r²SCAN run on scheelite-type YVO4 finished: frequency of the highest phonon mode = 920 1/cm, frequency of the uppermost LO branch as q → 0 = 920 1/cm, mean vibrational frequency = 391 1/cm, ΘD from the first moment of the phonon DOS = 750 K, largest phonon band gap = 229 1/cm, zero-point energy = 72.7 meV per atom
r²SCAN run on orthorhombic Ba2SiO4 finished: frequency of the highest phonon mode = 979 1/cm, frequency of the uppermost LO branch as q → 0 = 979 1/cm, mean vibrational frequency = 349 1/cm, ΘD from the first moment of the phonon DOS = 670 K, largest phonon band gap = 290 1/cm, zero-point energy = 65.0 meV per atom
r²SCAN run on rhombohedral AgCrSe2 in R3m finished: frequency of the highest phonon mode = 288 1/cm, frequency of the uppermost LO branch as q → 0 = 287 1/cm, mean vibrational frequency = 147 1/cm, ΘD from the first moment of the phonon DOS = 283 K, largest phonon band gap = 13 1/cm, zero-point energy = 27.4 meV per atom [measured: Debye temperature 172 K (polycrystal, from elastic constants, from pulse-echo speeds of sound at room temperature)]
r²SCAN run on TaGe2 in P6222 finished: frequency of the highest phonon mode = 262 1/cm, mean vibrational frequency = 165 1/cm, ΘD from the first moment of the phonon DOS = 316 K, largest phonon band gap = 0 1/cm, zero-point energy = 30.7 meV per atom, specific heat cv at 298 K = 0.217 J/(g K)
r²SCAN run on monoclinic LaAu2(SO4)4 in C2/m finished: frequency of the highest phonon mode = 1311 1/cm, frequency of the uppermost LO branch as q → 0 = 1273 1/cm, mean vibrational frequency = 490 1/cm, ΘD from the first moment of the phonon DOS = 940 K, largest phonon band gap = 192 1/cm, zero-point energy = 91.2 meV per atom
r2SCAN+U run on orthorhombic MnAl2O4 in Imma finished: frequency of the highest phonon mode = 838 1/cm, frequency of the uppermost LO branch as q → 0 = 838 1/cm, mean vibrational frequency = 426 1/cm, ΘD from the first moment of the phonon DOS = 817 K, largest phonon band gap = 0 1/cm, zero-point energy = 79.2 meV per atom
r²SCAN run on triclinic KNa2P3O9 in P-1 finished: frequency of the highest phonon mode = 1355 1/cm, frequency of the uppermost LO branch as q → 0 = 1351 1/cm, mean vibrational frequency = 467 1/cm, ΘD from the first moment of the phonon DOS = 895 K, largest phonon band gap = 115 1/cm, zero-point energy = 86.8 meV per atom
r²SCAN run on Na3SbO3 in I-43m finished: frequency of the highest phonon mode = 673 1/cm, mean vibrational frequency = 271 1/cm, ΘD from the first moment of the phonon DOS = 521 K, largest phonon band gap = 173 1/cm, zero-point energy = 50.5 meV per atom, specific heat cv at 298 K = 0.620 J/(g K)
r²SCAN run on rhombohedral Mn3Fe3Si2 in R3m finished: frequency of the highest phonon mode = 364 1/cm, mean vibrational frequency = 234 1/cm, ΘD from the first moment of the phonon DOS = 448 K, largest phonon band gap = 0 1/cm, zero-point energy = 43.5 meV per atom, specific heat cv at 298 K = 0.458 J/(g K)
r²SCAN run on alpha-PbO2 in Pbcn (remark: may be too low, without LO-TO splitting) finished: frequency of the highest phonon mode = 625 1/cm
r²SCAN run on hexagonal Na3La9O3(BO3)8 in P-62m finished: frequency of the highest phonon mode = 1386 1/cm, frequency of the uppermost LO branch as q → 0 = 1382 1/cm, mean vibrational frequency = 444 1/cm, ΘD from the first moment of the phonon DOS = 852 K, largest phonon band gap = 189 1/cm, zero-point energy = 82.6 meV per atom
r²SCAN run on ZnTi2O2(PO4)2 in Fdd2 finished: frequency of the highest phonon mode = 1225 1/cm, frequency of the uppermost LO branch as q → 0 = 1225 1/cm, mean vibrational frequency = 467 1/cm, ΘD from the first moment of the phonon DOS = 897 K, largest phonon band gap = 42 1/cm, zero-point energy = 86.9 meV per atom
r²SCAN run on MgCdZn2O4 in I-42m finished: frequency of the highest phonon mode = 610 1/cm, frequency of the uppermost LO branch as q → 0 = 610 1/cm, mean vibrational frequency = 323 1/cm, ΘD from the first moment of the phonon DOS = 620 K, largest phonon band gap = 65 1/cm, zero-point energy = 60.1 meV per atom
r²SCAN run on orthorhombic Ir2S3 in Pbcn finished: frequency of the highest phonon mode = 471 1/cm, mean vibrational frequency = 279 1/cm, ΘD from the first moment of the phonon DOS = 535 K, largest phonon band gap = 113 1/cm, zero-point energy = 51.8 meV per atom, specific heat cv at 298 K = 0.219 J/(g K)
r²SCAN run on NiAs-type IrSn in P63/mmc finished: frequency of the highest phonon mode = 202 1/cm, mean vibrational frequency = 128 1/cm, ΘD from the first moment of the phonon DOS = 245 K, largest phonon band gap = 0 1/cm, zero-point energy = 23.7 meV per atom, specific heat cv at 298 K = 0.155 J/(g K)
r²SCAN run on triclinic Rb4CuSi2O7 in P-1 finished: frequency of the highest phonon mode = 1058 1/cm, frequency of the uppermost LO branch as q → 0 = 1058 1/cm, mean vibrational frequency = 342 1/cm, ΘD from the first moment of the phonon DOS = 657 K, largest phonon band gap = 184 1/cm, zero-point energy = 63.7 meV per atom